Measurements on unstrained NbYO4 (β-fergusonite, C2/c) find a density of 5.57 g/cm³ (calculated from cell). When NbYO4 [#13] (+1.5% (010) biaxial strain) is calculated with PBE, the lattice constant a is 5.212 Å, the lattice constant b is 5.407 Å, the lattice constant c is 5.422 Å, the density is 5.372 g/cm³, the mean distance to the nearest neighbour is 1.990 Å and the shortest distance from O to its first shell of neighbours is 1.871 Å.

When perovskite-type RbNbO3 [Amm2] is calculated with PBEsol, the theoretical smallest direct gap is 2.947 eV.

We ran PBE0 on Zn2MgSSe2 [#156] and found that its theoretical smallest direct gap is 3.456 eV.

When ZrAg2SrSe4 [#35] is calculated with AM05, the hole mass (harmonic mean over directions) is 0.485 m_e.

When AlTh [#63] (under uniaxial strain of +2.4% in the [100] direction) is calculated with PBEsol, the density of states within about 0.2 eV of the Fermi level is 0.987 states/eV per atom, the mean Fermi velocity is 3.568 10⁵ m/s, the energy relative to the unstrained cell is 2.436 meV/atom and the uniaxial stress, positive in tension is 1.398 GPa.

When Zn3Mn [#194] is calculated with PET-OMat-S (machine-learned potential), the energy of formation is -0.03 eV per atom.

Experimentally, unstrained BN (F-43m) has a volume of 5.91 Å³/atom (diffraction). When w-BN [#186] (-2.25% (0001) biaxial strain) is calculated with r2SCAN, the volume is 5.7 Å³ per atom.

We ran rev-vdW-DF2 on MnGe3SSe3 [#6] and found that its net moment is 0.62 μB per atom.

We ran PBE on NiCo2Fe [#12] (under uniaxial strain of +3% in the [010] direction) and found that its volume is 11.3 Å³ per atom.

When unstrained CdSiO3 (P21/c) is measured, the band gap is 5.1 eV (powder, 10 K, synchrotron UV-VUV luminescence excitation edge). We ran HSE06@PBE on CdSiO3 [#12] (-3% (100) biaxial strain) and found that its theoretical smallest direct gap is 3.799 eV.

We ran PET-OMat-S (machine-learned potential) on W3CP2 [R32] and found that its shear modulus (Hill average) is 142.9 GPa, its Young's modulus (Hill average) is 363.5 GPa, its elastic constant C11 is 407.2 GPa, its elastic constant C12 is 175.7 GPa, its elastic constant C13 is 183.9 GPa and its elastic constant C33 is 504.6 GPa.

We ran MACE-MPA-0 (machine-learned potential) on orthorhombic ScLaO3 [#62] (under uniaxial strain of +1.5% in the [100] direction) (remark: without LO-TO splitting) and found that its top optical phonon is 616 cm⁻¹.

In the lab, unstrained LaNbO4 (C2/c) shows a volume of 13.85 Å³/atom (diffraction). When fergusonite LaNbO4 [C2/c] (-1.5% biaxial strain in the (001) plane) is calculated with PBEsol, the volume is 13.3 Å³ per atom.

When GeSnS3Se [#156] (-4.5% (0001) biaxial strain) is calculated with PET-MAD-S 1.6+D3(BJ) (machine-learned potential), the energy relative to the unstrained cell is 50.82 meV/atom and the mean in-plane stress, positive in tension is -8.824 GPa.

We ran PBE+rVV10L on C14 Os2Hf (under uniaxial strain of +1.5% in the [11-20] direction) and found that its density of states within about 0.4 eV of the Fermi level is 0.888 states/eV per atom.

When a 2D sheet of GeSSe is calculated with RPBE (remark: doubtful), the electron affinity is 5.45 eV.

When MoTaN2 [#194] (+1.5% biaxial strain parallel to (10-10), zero out-of-plane strain) is calculated with r2SCAN, the mean distance to the nearest neighbour is 2.212 Å, the shortest distance from Mo to its first shell of neighbours is 2.243 Å and the longest distance from Mo to its first shell of neighbours is 2.251 Å.

We ran PW91 on CePd2Si2 [I4/mmm] (-2.4% biaxial strain in the (001) plane, other dimensions held) (remark: doubtful: it includes the strain energy of another functional's geometry) and found that its energy relative to the unstrained cell is 50.90 meV/atom.

When VPbN2 [#166] is calculated with r2SCAN (remark: doubtful), the density of states within about 0.2 eV of the Fermi level is 0.286 states/eV per atom.

When ZnGaPS [R3m] (-0.5% biaxial strain in the (0001) plane) is calculated with SevenNet-l3i5 (machine-learned potential), the energy relative to the unstrained cell is 0.443 meV/atom and the mean in-plane stress, positive in tension is -0.696 GPa.

When TiNbS4 [Cmmm] is calculated with PBEsol, the volume is 19.4 Å³ per atom.

We ran PW91 on ordered Sc0.5In0.5N [#166] and found that its theoretical smallest direct gap is 1.392 eV.

Experimentally, Th3Si2 (P4/mbm) has a formation enthalpy of -284.9 kJ/mol (tetragonal, 298 K). When Th3Si2 [#127] is calculated with SevenNet-l3i5 (machine-learned potential), the energy of formation is -0.65 eV per atom.

We ran PBE+D3(BJ) on AlBNP [#187] (-0.75% (0001) biaxial strain) and found that its volume is 13.8 Å³ per atom.

As measured, AlN (wurtzite, P63mc) has a bulk modulus of 210 GPa (derived from measured elastic constants). We ran LDA on AlN [P-6m2] and found that its bulk modulus is 112 GPa.

We ran MACE-MPA-0 (machine-learned potential) on B3InP4 [P-4m2] (remark: without LO-TO splitting) and found that its top optical phonon is 525 cm⁻¹.

When ordered MoS0.75Te1.25 [#6] (-1.5% (001) biaxial strain) is calculated with vdW-DF-cx, the density of states within about 0.4 eV of the Fermi level is 0.387 states/eV per atom.

We ran RPBE on Sn3SiC4 [P-43m] (+1% biaxial strain in the (001) plane) and found that its volume is 15.4 Å³ per atom.

We ran PBEsol on TaCuO3 [#167] and found that its energy of formation is -2.07 eV per atom.

When In3Ag5Cu2 [#6] (pressure: 3 GPa) is calculated with PBE, the density of states within about 0.2 eV of the Fermi level is 0.321 states/eV per atom.

When ZrMnSn [P-62m] is calculated with PBE, the lattice constant a is 7.115 Å and the lattice constant c is 4.069 Å.

When Cd2AsI [R-3m] (-1% biaxial strain in the (10-10) plane) is calculated with PBEsol, the strain normal to the (10-10) plane is 0.986 %.